NbPtAl (F-43m) (compare: mixture) was studied in PBEsol, where its V0 (PBEsol) equals 18.14 Å³ per atom and its formation energy calculated with the PBEsol functional equals -0.660 eV/atom.

a ScW3N6(11-23) slab (P63/mcm) was studied in r²SCAN, where its γ_surf equals 1.30 J/m2.

KMnS2 (C2/c) was studied in r²SCAN, where its mean atomic volume equals 26.9 Å³ per atom.

Within r2SCAN+rVV10, antiperovskite Mg3SbN is found to have a mean atomic volume of 16.2 Å³ per atom.

Measurements on TiO2 (phase not stated) find a formation enthalpy of -3.264 eV/atom (298 K). titanium dioxide (C2/m) was studied in HSE06, where its ΔHf equals -3.18 eV/atom.

Within r²SCAN, calcium diazenide (I4/mmm) is found to have a largest local moment of 0.25 Bohr magnetons, a net magnetization of 0.00 T and a FM stabilisation energy against the most favourable competing order of -43 meV per magnetic atom.

Within r2SCAN+rVV10, a Cs2ThCl4F2(021) slab (C2/m) (remark: perhaps lowered by a distortion) is found to have a γ_surf of 0.25 J/m2.

As measured, RhBi (P63/mmc) has a volume of 20.55 Å³/atom (diffraction). Within r²SCAN, RhBi (P4/nmm) is found to have a mean atomic volume of 26.4 Å³ per atom.